When Ag2 Ba1 Ge1 S4 (P3$_{1}$21, no. 152) is calculated with r2SCAN+rVV10, the volume is 24 A^3/atom. As measured, Ag2 Ba1 Ge1 S4 (I-42m) has a volume of 23.36 Å³/atom (diffraction).

When Sr (Fm$\bar{3}$m, no. 225) is calculated with r2SCAN+rVV10, the volume is 56 A^3/atom. In experiments on it, the volume is 56.32 Å³/atom (diffraction).

We ran r2SCAN+rVV10 on rubidium palladium platinum sulfide (Rb$_{2}$PdPtS$_{3}$) (Fmmm, no. 69) and found that its volume is 26 A^3/atom.

We ran PBEsol on LiZn7V7O24(SO4) (P1) and found that its volume is 12 A^3/atom.

When Nb$_{4}$Mo$_{4}$PdHg$_{3}$ intermetallic (C2/m, no. 12) is calculated with r2SCAN, the volume is 18 A^3/atom.

We ran HSEsol on ordered Cd$_{0.5}$Zn$_{0.5}$Te (P$\bar{4}$m2, no. 115) and found that its volume is 31 A^3/atom.

When cadmium chloride (CdCl$_{2}$) (P4$_{2}$/mnm, no. 136) is calculated with r2SCAN+rVV10, the volume is 25 A^3/atom. When CdCl2 (R-3m) is measured, the volume is 24.94 Å³/atom (diffraction).

When plutonium vanadium oxide (PuV$_{2}$O$_{7}$) (Pa$\bar{3}$, no. 205) is calculated with r2SCAN, the volume is 20 A^3/atom.

When TlSc3Ta11C7S14 (R3) is calculated with r2SCAN, the volume is 20 A^3/atom.

We ran r2SCAN+U+rVV10 on lead nickel fluoride (Pb$_{2}$NiF$_{6}$) (I4/mmm, no. 139) and found that its volume is 13 A^3/atom.

When B3 Ba5 N6 (Im$\bar{3}$m, no. 229) is calculated with r2SCAN+rVV10, the volume is 19 A^3/atom.

We ran r2SCAN on zirconium gallium silicide (Zr$_{5}$Ga$_{4}$Si) (Cmcm, no. 63) and found that its volume is 19 A^3/atom.

We ran r2SCAN on IrSi2 (P4/mbm) and found that its volume is 15 A^3/atom.

We ran HSE06 on Ge1 O2 (Pbca, no. 61) and found that its volume is 10 A^3/atom. Experiment gives Ge1 O2 (P42/mnm) a volume of 9.20 Å³/atom (diffraction).

When protactinium germanide (Pa$_{3}$Ge) (P4$_{2}$/n, no. 86) is calculated with r2SCAN, the volume is 24 A^3/atom.

We ran r2SCAN+rVV10 on Lu4In2Se7 (P21/m) and found that its volume is 27 A^3/atom.